{"compound": "zincblende AlP", "space_group": "F4̄3m", "system": "biaxially strained by +0.75% in the (001) plane", "method": "PET-OMAD-S (machine-learned potential)", "energy relative to the unstrained cell [meV/atom]": 0.800, "mean in-plane stress, positive in tension [GPa]": 0.848}
{"compound": "MgSiN₂", "space_group": "P3m1", "system": "biaxially strained by +0.5% in the (0001) plane", "method": "RPBE", "energy relative to the unstrained cell [meV/atom]": 0.551, "mean in-plane stress, positive in tension [GPa]": 1.695}
{"compound": "GaTe", "system": "free-standing 2D crystal", "method": "PBE+D4", "electron affinity [eV]": 3.77}
{"compound": "TaBiBa₂O₆", "space_group": "Amm2", "method": "PBEsol", "volume [Å³ per atom]": 16.6}
{"compound": "AlSc₃O₆", "space_group": "R3", "method": "PBEsol", "calculated smallest direct gap [eV]": 4.501}
{"compound": "D019 GaTi₃", "space_group": "P6₃/mmc", "method": "r²SCAN", "remark": "without LO-TO splitting", "highest zone-center phonon [cm⁻¹]": 297}
{"compound": "NiTi₂VSi₄", "space_group": "Pm", "method": "PBE", "mean distance from the V site to its 14 nearest neighbours [Å]": 2.870}
{"compound": "AlTaZrC", "space_group": "P3m1", "method": "PBE", "density of states within about 0.4 eV of the Fermi level [states/eV per atom]": 0.361}
{"compound": "MgO", "space_group": "P63mc", "system": "on the lattice of ZnO", "method": "PBE", "bulk modulus [GPa]": 112, "lab value": "MgO (phase not stated): bulk modulus 156 GPa (isothermal, Murnaghan fit to 94.1 GPa, diamond anvil compression)"}
{"compound": "GaBaGeH", "space_group": "P3m1", "method": "PBE", "shear modulus (Hill average) [GPa]": 32.41, "Young's modulus (Hill average) [GPa]": 77.13, "elastic constant C11 [GPa]": 102.5, "elastic constant C12 [GPa]": 20.58, "elastic constant C13 [GPa]": 20.34, "elastic constant C33 [GPa]": 58.33}
{"compound": "ordered Ta₀.₅Nb₀.₅C", "space_group": "Cm", "method": "r²SCAN", "calculated band gap [eV]": 0.00}
{"compound": "ordered WS₀.₂₅Se₁.₇₅", "space_group": "Cm", "system": "-1.5% [100] uniaxial strain", "method": "LDA", "energy relative to the unstrained cell [meV/atom]": 1.084, "uniaxial stress, positive in tension [GPa]": -1.261}
{"compound": "ZnZrN2", "space_group": "Ima2", "method": "PBEsol", "volume [Å³ per atom]": 17.6}
{"compound": "SnCu₃", "space_group": "P6₃/mmc", "system": "+1.5% [11̄00] uniaxial strain", "method": "PBEsol", "remark": "doubtful: the k-mesh, or the interpolation on it, may be too coarse", "energy relative to the unstrained cell [meV/atom]": 0.481}
{"compound": "NiCoFe₂", "space_group": "P4/mmm", "system": "biaxially strained by -1% in the (001) plane", "method": "EAM (force field)", "energy relative to the unstrained cell [meV/atom]": 0.584, "mean in-plane stress, positive in tension [GPa]": -0.811}
{"compound": "Pt₂IrFe", "space_group": "Fm3̄m", "system": "same cell size and shape as FeIrNi₂", "method": "PBE", "magnetic moment [μB per atom]": 0.68}
{"compound": "HgZnTe2", "space_group": "P-4m2", "system": "-0.75% uniaxial strain along [110]", "method": "PBE+D4", "lowest optical phonon at the zone centre (negative if imaginary) [cm⁻¹]": -102.0}
{"compound": "FeLi₂O₂", "space_group": "Immm", "method": "HSE06", "magnetic moment [μB per atom]": 0.40}
{"compound": "L12 Pd₃Fe", "space_group": "Pm3̄m", "system": "biaxially strained by +2.4% in the (110) plane", "method": "r²SCAN", "calculated band gap [eV]": 0.00, "lab value": "unstrained Pd3Fe (Pm-3m): band gap 0 eV (a metal, no gap)"}
{"compound": "ordered HfVSi₁.₅Ge₀.₅", "space_group": "Pm", "system": "biaxially strained by +1.6% in the (001) plane", "method": "r²SCAN", "density of states within about 0.2 eV of the Fermi level [states/eV per atom]": 0.528, "mean in-plane stress, positive in tension [GPa]": 4.020}
{"compound": "TiSnSe2Te2", "system": "sheet, on the lattice of HfSnSe2Te2", "method": "PBE", "density of states within about 0.2 eV of the Fermi level [states/eV per atom]": 0.332}
{"compound": "SnHfSr₂O₆", "space_group": "P4/mbm", "method": "PBE", "calculated smallest direct gap [eV]": 2.699}
{"compound": "pyrite-type RuTe₂", "method": "PBE", "volume [Å³ per atom]": 22.5, "lab value": "volume 21.75 Å³/atom (diffraction)"}
{"compound": "ordered Ba₀.₅Sr₀.₅TiO₃", "space_group": "Fm3̄m", "system": "biaxially strained by -1.2% in the (001) plane", "method": "PBEsol", "density [g/cm³]": 5.756, "mean distance to the nearest neighbour [Å]": 2.114, "shortest distance from Ba to its first shell of neighbours [Å]": 2.751, "longest distance from Ba to its first shell of neighbours [Å]": 2.779, "strain normal to the (001) plane [%]": 0.816}
{"compound": "Eu3InO", "space_group": "Pm-3m", "method": "PBE", "magnetic moment [μB per atom]": 4.22}
{"compound": "Ni₂CoFe₂", "space_group": "I4mm", "method": "MEAM (force field)", "volume [Å³ per atom]": 11.3}
{"compound": "Al₂ScGa₃N₆", "space_group": "P31m", "method": "PET-OMat-S (machine-learned potential)", "elastic constant C44 [GPa]": 86.72, "Poisson's ratio (Hill average)": 0.269, "longitudinal speed of sound in a polycrystal [km/s]": 7.965, "transverse speed of sound in a polycrystal [km/s]": 4.480, "elastic Debye temperature [K]": 652.3}
{"compound": "TaZrC₂", "space_group": "R3̄m", "method": "r2SCAN+SOC", "density of states within about 0.2 eV of the Fermi level [states/eV per atom]": 0.273, "mean Fermi velocity [10⁵ m/s]": 7.618}
{"compound": "ZrSi5C6", "space_group": "R3", "method": "PBE", "calculated band gap [eV]": 1.12}
{"compound": "tetragonal TiBaO₃", "space_group": "P4mm", "system": "biaxially strained by -2.4% in the (001) plane", "method": "GW (G0W0 from PBE)", "calculated band gap [eV]": 3.51, "lab value": "unstrained TiBaO3 (tetragonal, P4mm): band gap 3.3 eV"}
{"compound": "InAgCs₂Br₃Cl₃", "space_group": "Cmcm", "method": "r²SCAN", "hole mass (harmonic mean over directions) [m_e]": 0.670, "energy relative to the Fmm2 order [meV/atom]": 17.99}
{"compound": "GeSb₂Se₄", "space_group": "I4̄m2", "method": "PET-OMAD-S (machine-learned potential)", "volume [Å³ per atom]": 25.3}